| compound | space group | system | method | remark | result | experiment |
|---|---|---|---|---|---|---|
| ScGa2AlN4 | Pm | - | GGA-PBEsol | - | cell volume per atom 11.8 Å³ per atom | - |
| Cd2ZnSSe2 | Cmc21 | - | HLE16 | - | direction-averaged hole mass m_h (harmonic mean) 0.514 m_0 | - |
| KAuCdS2 | P2/c | -0.5% uniaxial strain along [100] | HSE06 | - | maximum distance from S to its first-shell neighbors 2.619 angstrom; average Poisson strain 0.131 % | - |
| Fe1 Sb1 Se1 | P21/c, No. 14 | +2.4% biaxial strain parallel to (001) | GGA-PBEsol | - | cell volume per atom 18.1 Å³ per atom | - |
| H2 Li2 O1 S1 | P1, No. 1 | ordered, space group P1, 58% unlike pairs | MACE-MPA-0 (machine-learned potential) | - | modulus of rigidity (Hill average) 13.92 GPa; E_Hill 36.00 GPa; maximum zone-centre vibrational frequency of the computational cell 3640 cm⁻¹; energy difference ΔE with respect to the Pmn21 ordered configuration 4.895 meV/atom; Voigt-Reuss-Hill Poisson ratio ν_VRH 0.293; speed of sound (longitudinal, polycrystalline) 5.672 km s⁻¹ | - |
| Ge2 S2 Sn1 Te1 | P-3m1, No. 164 | - | r²SCAN | - | cell volume per atom 23.5 Å³ per atom | - |
| B1 potassium bromide | - | ε = +3% along [111], all other strain components zero | PBEsol+D3(BJ) | - | ε_∞ (isotropic average) 2.577; long-wavelength refractive index n_∞ averaged over polarisation directions 1.605; linear birefringence (e-ray index minus o-ray index) 0.003 | unstrained KBr (Fm-3m): refractive index 1.56 (at 632 nm); unstrained KBr (NaCl structure, Fm-3m): electronic permittivity 2.33 (square of refractive index) |
| F4 H1 Li5 | R-3m, No. 166 | +3% biaxial strain parallel to (0001) | LDA | - | calculated electronic band gap 4.91 eV | - |
| C14H8S2 | P21/c, No. 14 | - | r2SCAN+D4 | - | cell volume per atom 10.9 Å³ per atom | volume 11.53 Å³/atom (293 K, diffraction) |
| C14H10Cl4FeO2S7 | P-1 | at 4 GPa | rVV10 | doubtful: the cell isn't fully relaxed | cell volume per atom 12.0 Å³ per atom | C14H10Cl4FeO2S7 (P-1) at ambient pressure: volume 14.71 Å³/atom (296 K, diffraction) |
| ordered HfPtS1.5Se2.5 | P3m1, No. 156 | uniaxially strained by -1% along [1-100] | PET-MAD-S 1.6+D3(BJ) (machine-learned potential) | - | cell volume per atom 22.0 Å³ per atom | - |
| ordered Hf1.5Zr0.5BiP | P3m1, No. 156 | - | AM05 | - | DOS within ~0.2 eV of E_F 0.280 states/eV per atom | - |
| Cd1 Mn1 Se2 | Cm, No. 8 | - | LDA | - | conduction-band effective mass 0.13 m_0 | - |
| F8 Ga2 Hf1 | C2/m, No. 12 | - | HSE06 | - | calculated electronic band gap 5.41 eV | - |
| Cu1 Mg1 Rh1 Zr1 | P-42m, No. 111 | - | r²SCAN | - | incompressibility 121 GPa | - |
| AgZn2GaO4 | Aem2 | - | SevenNet-0 (machine-learned potential) | - | cell volume per atom 13.3 Å³ per atom | - |